DFT results

compound; symmetry; case; functional; remark; calculated bandgap energy [eV]; experiment
NaSnS2; R-3m; -; r2SCAN+SOC; -; 0.00; -
Hf2Ti2CN; Pm, #6; -; LDA; -; 0.00; -
NbCuZn; P-6m2, #187; using the NbIrZn cell parameters; PBEsol; -; 0.00; -
CaMnAs; P4/nmm; on the lattice of BaMnAs; rVV10; -; 0.00; -
ScGaN2; R3m; -; LDA; -; 2.16; -
MnLi5; Cmmm, #65; -; HSEsol; "not the ground state; doubtful: it relaxed to a cell whose proportions differ from the given one's by over 8%"; 0.00; -
wurtzite ZnTe; P63mc, #186; under +2.25% shear between [0001] and [1-100]; DD-RSH-CAM; -; 2.46; ZnTe (P63mc): band gap = 2.3 eV (nanostructure, micro-photoluminescence of single nanowires at room temperature)
NbRu3Si2; P4/mmm, #123; -; HSE06; -; 0.00; -
MgZnS2; P3m1, #156; pressure: 4 GPa; r²SCAN; -; 3.29; -
yavapaiite-type BaHfP2O8; -; uniaxially strained by +0.75% along [001]; optB88-vdW; -; 5.05; -
SnGeSTe; R3m; +2.4% biaxial strain in the (0001) plane, other dimensions held; GW (G₀W₀@HSE06); -; 0.34; -
Sc4InAlN6; C2/m, #12; -; PBEsol; -; 0.89; -